Benchmark for SrNiP2O7 (P21/c)

Volume
- calculated, r²SCAN+U: 12.55 Å³/atom
- expt.: 12.49 Å³/atom (diffraction)